Calculated properties

At the HSE06+D3 level, matlockite-type BiOBr ((001) plane strained biaxially by -1.5%) shows a strain perpendicular to the (001) plane of 2.045 %. According to DSH, Mg2NbN3 (Cmce) has a calculated band gap of 2.6 eV. According to MS1, Ir<sub>2</sub>Bi<sub>5</sub>O<sub>12</sub> (C2/m) has a mean density of states in a window of roughly ±0.4 eV centred on E<sub>F</sub> of 0.288 states/eV per atom. At the r2SCAN level, CaTl<sub>2</sub>Po<sub>4</sub> (I4/mmm) shows an atomic volume of 37 Å³ per atom. At the PBEsol level, LiAuAl<sub>2</sub>Se<sub>4</sub> (I-42m) shows a bulk modulus B<sub>0</sub> of 53 GPa. At the MACE-MPA-0 (machine-learned potential) level, SrFeSb<sub>2</sub>O<sub>6</sub> (R3) shows a second-order elastic constant C<sub>44</sub> of 23.65 GPa, a polycrystalline Poisson's ratio ν (Hill average) of 0.329, a polycrystalline longitudinal sound velocity of 3.370 km s⁻¹, a transverse wave speed c<sub>T</sub> in a polycrystalline solid of 1.701 km s⁻¹ and a θ<sub>D</sub> from the mean sound velocity of 225.5 K. According to PBEsol, NbMn<sub>2</sub>Ga (Fm-3m) (AFM stacking of FM (001) layers) has an atomic volume of 13 Å³ per atom. According to r2SCAN, TaPd<sub>3</sub>Si<sub>5</sub> (Imm2) has a formation enthalpy of -0.1 eV atom⁻¹. According to PBEsol, CoSe (Fm-3m) has an atomic volume of 14 Å³ per atom. Experimentally, CoSe (P63/mmc) has a volume of 15.12 Å³/atom (diffraction). According to PBEsol, Ti<sub>3</sub>Ga<sub>3</sub>Al<sub>2</sub> (Pmmm) (remark: without LO-TO splitting) has an ω<sub>max</sub>(Γ) of 330 cm⁻¹. At the PBEsol level, HfPdAg (I4mm) shows an atomic volume of 17 Å³ per atom. At the PBEsol level, ordered Mg<sub>0.75</sub>Cd<sub>0.25</sub>F<sub>2</sub> (Cmmm) ((100) plane strained biaxially by +3%) shows a longest Mg bond length in the first coordination shell of 2.126 angstrom and a strain perpendicular to the (100) plane of -1.510 %. At the PBEsol+DMFT level, CoCr<sub>2</sub>Se<sub>4</sub> (C2/m) ((001) plane strained biaxially by +1.5%) shows a long-time d-shell moment in the paramagnet (maximum over sites) of 3.122 Bohr magnetons and a largest instantaneous d-shell magnetic moment of 3.379 Bohr magnetons. According to HLE17, Ba<sub>2</sub>SnTiO<sub>6</sub> (Fm-3m) (-3% axial strain in the [110] direction) has a calculated minimum direct energy gap of 2.961 eV. According to r2SCAN, SrLa<sub>2</sub>Al<sub>2</sub>Ge<sub>4</sub> (P1) (ordered P1 structure) has a formation enthalpy of -0.7 eV atom⁻¹. At the r2SCAN level, Ta4CrW3N4 (I4mm) (+3% biaxial strain in the (001) plane) shows a calculated band gap of 0.0 eV. At the AM05+SOC level, UPtSn (P-62m) (+1.5% uniaxial strain along [1-100]) shows a mean density of states in a window of roughly ±0.2 eV centred on E<sub>F</sub> of 2.199 states/eV per atom, a largest atomic spin magnetic moment of 1.881 Bohr magnetons and a highest atom-resolved orbital moment m<sub>L</sub> in absolute value of 2.685 Bohr magnetons. At the PBEsol level, Tl<sub>2</sub>CrF<sub>6</sub> (P-3m1) shows a second-order elastic constant C<sub>13</sub> of 19.19 GPa, a second-order elastic constant C<sub>33</sub> of 34.26 GPa, a second-order elastic constant C<sub>44</sub> of 6.82 GPa, a largest atomic spin magnetic moment of 1.733 Bohr magnetons, a polycrystalline Poisson's ratio ν (Hill average) of 0.368 and a polycrystalline longitudinal sound velocity of 2.418 km s⁻¹. According to SCAN+rVV10, KAlTe2 (I4/mcm) has an atomic volume of 32 Å³ per atom. According to HSE06, Fe<sub>3</sub>GaN (Cmcm) ((001) plane strained biaxially by +1%) (remark: doubtful) has an energy difference ΔE with respect to the unstrained lattice of 0.411 meV atom⁻¹ and a mean in-plane normal stress in the tension-positive convention of 0.856 GPa. At the BEEF-vdW level, LuSeH (P-6m2) shows an optical transition energy (median) of 5.160 eV. According to PBEsol, Hf<sub>3</sub>Si<sub>3</sub>N<sub>8</sub> (R3) has an atomic volume of 12 Å³ per atom. According to PBEsol, Ir<sub>3</sub>Pd (Pmmn) (at the lattice parameters of Co<sub>3</sub>Pd) has a θ<sub>D</sub> from the mean sound velocity of 483.5 K. According to r2SCAN, Sn2Ge5Se3Te4 (Cm) (+2% biaxial strain in the (100) plane) has an atomic volume of 29 Å³ per atom. According to r2SCAN, Ni<sub>2</sub>Cu<sub>2</sub>Al<sub>3</sub> (I4mm) ((001)-plane biaxial strain: +2.4%, cell clamped out of plane) has a mean density of states in a window of roughly ±0.2 eV centred on E<sub>F</sub> of 0.338 states/eV per atom, an energy difference ΔE with respect to the unstrained lattice of 13.44 meV atom⁻¹ and a mean in-plane normal stress in the tension-positive convention of 7.092 GPa. At the r2SCAN level, ordered In<sub>0.75</sub>Ga<sub>0.125</sub>Al<sub>0.125</sub>N (P3m1) ((0001) plane strained biaxially by +2.4%) shows a directional harmonic mean hole mass ⟨1/m<sub>h</sub>*⟩⁻¹ of 0.249 m_e, an energy difference ΔE with respect to the unstrained lattice of 14.32 meV atom⁻¹ and a mean in-plane normal stress in the tension-positive convention of 6.620 GPa. At the PET-OMAD-S (machine-learned potential) level, CdHg3Te4 (I-42m) shows an atomic volume of 35 Å³ per atom. At the HSE06 level, ZnMg<sub>5</sub>Se<sub>4</sub>Te<sub>2</sub> (P3m1) shows an atomic volume of 28 Å³ per atom. At the PBEsol+U level, Cs<sub>2</sub>NpCl<sub>6</sub> (Fm-3m) shows an atomic volume of 33 Å³ per atom. According to PET-OMAD-S (machine-learned potential), MgPbSn<sub>2</sub>Te<sub>4</sub> (Imma) (Imma chemical order, 62% hetero-pairs) has an atomic volume of 31 Å³ per atom. At the PET-OMAD-S (machine-learned potential) level, Cd2AsCl (R3m) shows a formation enthalpy of -0.3 eV atom⁻¹. At the AM05 level, L12 CoPt<sub>3</sub> (moments aligned in the same direction) shows an atomic volume of 14 Å³ per atom. In the lab, CoPt3 (Pm-3m) shows a volume of 14.06 Å³/atom (diffraction).